{"compound": "Co1 Li1 O2", "space_group": "P-1, No. 2", "method": "r²SCAN", "volume [Å³/atom]": 7.9, "measured": "Co1 Li1 O2 (R-3m): volume 8.06 Å³/atom (diffraction)"}
{"compound": "Pt1 Si1 V1", "space_group": "Pnma, No. 62", "system": "no spin", "method": "r²SCAN", "shear modulus [GPa]": 78, "Young's modulus [GPa]": 209}
{"compound": "Sr(OH)2·H2O", "space_group": "Imm2, No. 44", "method": "r2SCAN+rVV10", "volume [Å³/atom]": 9.0}
{"compound": "Be2CoCrO4", "space_group": "R-3m", "method": "r2SCAN+U", "formation energy [eV/atom]": -2.29}
{"compound": "As2 Fe3 Mn3 Si1", "space_group": "P-62m, No. 189", "method": "r²SCAN", "formation energy [eV/atom]": -0.29}
{"compound": "HoCrO4", "space_group": "I41/amd", "method": "PBE", "volume [Å³/atom]": 13.3, "measured": "volume 13.21 Å³/atom (diffraction)"}
{"compound": "Tl2FeAuCl6", "space_group": "I4/mmm", "method": "r2SCAN+U+rVV10", "magnetic moment [μB/atom]": 0.00}
{"compound": "C2 Ca1", "space_group": "I4/mmm, No. 139", "method": "r²SCAN", "magnetic moment [μB/atom]": 0.00}
{"compound": "B1 F4 Rb1", "space_group": "I-42m, No. 121", "method": "DD-r2SCANH with spin-orbit coupling", "excess of the least direct gap over the band gap by DD-r2SCANH [eV]": 0.00}
{"compound": "Li1 O5 Rb1 Si2", "space_group": "Cc, No. 9", "method": "r²SCAN", "volume [Å³/atom]": 17.1}
{"compound": "Tl2ReBr6", "space_group": "I4/m", "method": "r2SCAN+rVV10", "volume [Å³/atom]": 29.9}
{"compound": "rhombohedral KAsF6", "space_group": "R-3", "system": "compare: mixture", "method": "RPBE", "volume in RPBE [Å³ per atom]": 17.67, "formation energy in RPBE [eV per atom]": -2.335, "measured": "volume 14.17 Å³/atom (291 K, diffraction)"}